monoclinic Sr3P2 [#12] / optPBE-vdW / cell volume per atom: 33 Å3/atom
VMo2Co9 [P-3m1] / r2SCAN meta-GGA / cell volume per atom: 11 Å3/atom
cubic antiperovskite Na3SeH / mBEEF / cell volume per atom: 18 Å3/atom
monoclinic MoSSe [#8], (100) plane strained biaxially by +1.5% / GFN1-xTB (tight binding) (remark: doubtful: it relaxed to a cell whose proportions differ from the given one's by over 8%) / cell volume per atom: 19 Å3/atom
CsAuF6 [R-3], -3% biaxial strain in the (10-10) plane / r²SCAN+D3(BJ)-ATM / cell volume per atom: 17 Å3/atom
tetragonal SrAgSi3 [#107], (110) plane strained biaxially by -1.2% / r2SCAN meta-GGA / cell volume per atom: 19 Å3/atom
cubic TiRu3C [#221] / LAK / cell volume per atom: 13 Å3/atom
Au2GeS3 [Cc] / vdW-DF3-opt1 / cell volume per atom: 22 Å3/atom
cubic Ba3SiO5 [#215] / rigid-ion Morse (force field) / cell volume per atom: 19 Å3/atom [experiment: Ba3SiO5 (I4/mcm): volume = 16.62 Å³/atom (diffraction)]
cubic CaAuAgIn [#216] / r2SCAN meta-GGA / cell volume per atom: 21 Å3/atom
rhombohedral La2MnNiO6 / DFT (PBEsol) / cell volume per atom: 11 Å3/atom
rhombohedral LaPd2Ga [#166] / rSCAN / cell volume per atom: 21 Å3/atom